First-principles data

hybrid DFT (HSE06) run on SrBrI (C2/m, #12) finished: calculated bandgap energy = 4.98 eV [experiment: SrBrI (Pnma): optical gap = 5.7 eV (78 K)]
SCAN run on V8WMn3 (P-4m2, #115) (remark: doubtful) finished: magnetization M = 0.39 Bohr magnetons per atom